First-principles data

* Cu6In3Sc2GaO12 (space group P-31m): GGA-PBE volume 13.5 Å^3/atom
* AlIn2GaP3As (space group P1): PET-OMat-S (machine-learned potential) volume 24.2 Å^3/atom
* ordered Sn0.5Si0.5O2 (space group C222_1), P at the O position (P_O) (site 1 of 2), on 1 of 16 sublattice sites: GGA-PBEsol lattice constant a 7.439 Å, lattice parameter b 7.346 Å, c-axis length 7.518 Å, mean dopant–nearest-neighbour distance 2.250 Å, per-atom volume change ΔV/V0 5.177 %
* 2H-germanium, neutral lattice vacancy (V_Ge), biaxially strained by +1.2% in the (0001) plane, supercell of 36 atoms, pure-element chemical potentials: DFT-LDA E_f 2.54 eV [measured: Ge (Fd-3m): vacancy formation energy 192.9 kJ/mol]
* zirconium tetrabromide (space group P2/c): rev-vdW-DF2 (remark: doubtful) CBM effective mass 2.98 m₀
* (010)-oriented WMoC surface (space group Pna2_1), 12.2 Å thick layer: optB88-vdW computed band-gap energy 0.00 eV
* MnCoSeTe (space group P3m1): GGA-PBE electronic DOS in a window of about ±0.2 eV centered on the Fermi energy 0.901 states/eV per atom, average Fermi velocity 2.863 10⁵ m/s, spin polarisation of the electronic states near the Fermi level -38.12 %, highest spin magnetic moment among all atomic sites 3.763 Bohr magnetons
* (010)-oriented SrCaCd4Sb4 surface (space group C2/m), 7.0 Å thick layer: r²SCAN E_vac − E_CBM 3.49 eV
* MoPt2-type WPt2, neutral W-site vacancy (V_W), 27-atom host supercell, Pt-rich regime: PET-OMat-S (machine-learned potential) E_f 1.21 eV
* half-Heusler ScPtSb (space group F-43m): MACE-MPA-0 (machine-learned potential) volume 21.6 Å^3/atom
* sodium thallide, film, in (110) orientation,, roughly 8 Å in thickness, outermost Na sites occupied by Pb: GGA-PBE work function φ 3.75 eV
* Sr2F3Cl (space group R3m): GGA-PBE elastic stiffness coefficient c33 52.02 GPa, elastic stiffness coefficient c44 11.53 GPa
* (100)-oriented ordered Sn0.25Si0.75 surface (space group Pmma), film thickness: 7.9 Å, termination: H: GGA-PBE E_vac − E_CBM 3.71 eV
* MgP2SnS6 (space group C2), freestanding sheet, 2L: DFT-LDA IP 5.80 eV
* LaSc2S3 (space group Immm): AM05 (remark: doubtful: it includes the strain energy of another functional's geometry) formation energy -1.90 eV per atom
* byströmite (magnesium antimonate), (100) facet, 4.7 Å thick layer: r2SCAN+D4 IP 8.42 eV
* face-centered cubic elemental silver, substitutional Fe impurity (Fe_Ag), on 1 of 27 sublattice sites: GGA-PBE spin polarisation of the electronic states near the Fermi level -26.09 %, total spin magnetic moment of the cell 2.491 Bohr magnetons, highest spin magnetic moment among all atomic sites 2.918 Bohr magnetons
* NaLiNb2O6 (space group R3), neutral Nb-site vacancy (V_Nb) (site 2 of 2), pure-element reservoirs, 40-atom supercell: GGA-PBEsol E_f 16.27 eV
* (11-20)-oriented ordered In0.75Al0.25P surface (space group P3m1), 4.1 Å thick layer: HSE06@PBE computed minimum vertical band gap 2.779 eV [measured: In0.75Al0.25P (alloy, P63mc): band gap 2.05 eV (nanostructure, 300 K, cathodoluminescence)]
* B2 nickel monoaluminide (space group Pm-3m), In at the Al position (In_Al), on 1 of 16 sublattice sites: GGA-PBE (remark: doubtful: it includes the strain energy of another functional's geometry) substitution energy 1.71 eV
* AuAlGa (space group F-43m), (110) surface, 6.4 Å film: r2SCAN+D3(BJ) electronic DOS in a window of about ±0.2 eV centered on the Fermi energy 0.362 states/eV per atom
* PtNiGeSi (space group Pmn21), (100) surface, 5.3 Å film: MACE-MPA-0 (machine-learned potential) specific surface energy 1.36 J/m^2
* RuCuAl4 (space group P4/mmm): GGA-PBEsol lattice constant a 4.265 Å, c-axis length 5.396 Å
* WMoSe4 (space group P-6m2), neutral W vacancy, 24-atom cell, from the pure elements: optB86b-vdW (remark: doubtful: it includes the strain energy of another functional's geometry) E_f 4.60 eV
* (110)-oriented AuLiGa surface (space group F-43m), 19.1 Å thick layer: GGA-PBEsol electronic DOS in a window of about ±0.2 eV centered on the Fermi energy 0.388 states/eV per atom
* (100)-oriented Ga2AlP3 surface (space group Imm2), 5.8 Å thick layer: SCAN (remark: doubtful: it includes the strain energy of another functional's geometry) specific surface energy 1.03 J/m^2
* CaC2-type strontium dicarbide, neutral C-site vacancy (V_C), 24-atom host supercell, C-rich regime: SevenNet-l3i5+D3(BJ) (machine-learned potential) E_f 2.98 eV
* (010)-oriented CaCdS2O8 surface (space group Amm2), 3.5 Å thick layer: GGA-PBEsol E_vac − E_CBM 4.09 eV
* δ-molybdenum mononitride (space group P6_3mc): GGA-PBE lattice constant a 5.743 Å, c-axis length 5.659 Å [measured: a = 5.737, c = 5.619 Å (powder, neutron diffraction)]
* (110)-oriented ordered GaP0.5As0.5 surface (space group Pmc2_1), 10.3 Å thick layer: GGA-PBE IP 5.07 eV
* (110)-oriented B2 LaHg surface, 11.1 Å thick layer: GGA-PBE mean NN distance 3.305 Å, z_max − z_min of the slab's atomic positions 8.264 Å, smallest interatomic separation 3.242 Å
* rock-salt lanthanum monotelluride (space group Fm-3m): rSCAN electronic DOS in a window of about ±0.4 eV centered on the Fermi energy 0.677 states/eV per atom